Calculated properties

Within TM, TlGaCl6 (space group C2) is found to have a median optical transition energy of 7.976 eV.

Within DFT-PBEsol, Os2Rh5Cu (space group I4/mmm) (using the Fe2Rh5Cu cell parameters) is found to have a density of states within about 0.4 eV of the Fermi energy of 1.221 states/eV per atom.

Sr2CuF6 (space group Cmce) (-1% strain applied along the [100] axis) was studied in DFT-PBEsol, where its largest single-site spin moment (m_max) equals 0.699 μB, its strain energy equals 0.528 meV per atom and its uniaxial stress σ (positive in tension) equals -0.952 GPa.

Within DFT-r2SCAN, Cu3SbS4 (space group P-43m) (P-43m order) is found to have a density of states within about 0.4 eV of the Fermi energy of 0.295 states/eV per atom.

La2Ni2In (space group P4/mbm) (biaxially strained by +2.4% in the (100) plane) was studied in DFT-r2SCAN, where its cell parameter along the c axis equals 3.961 Å, its theoretical density equals 7.380 g/cm3, its average nearest-neighbor distance ⟨d_NN⟩ equals 2.773 Å, its minimum first-shell distance around La equals 2.976 Å, its distance from lanthanum to the furthest atom in its first coordination sphere equals 3.047 Å and its (100) out-of-plane strain equals -2.721 %. Experiment gives unstrained La2Ni2In (tetragonal Mo2FeB2 type, P4/mbm) a = 7.645, c = 3.891 Å (single crystal, powder XRD).

Within DFT-PBEsol, CdBr3 (space group C2) is found to have an electron effective mass m* of 0.84 mₑ.

Sc6Co3AsP2 (space group C2) (under an applied pressure of 7.5 GPa) was studied in DFT-r2SCAN, where its average volume per atom equals 15.8 Å³ per atom.

Within r2SCAN+D3(BJ), C4H20Cl6Ir2O6 (space group P-1) (under an applied pressure of 2 GPa) (remark: doubtful) is found to have a hole conductivity effective mass (directional harmonic mean) of 4.975 mₑ.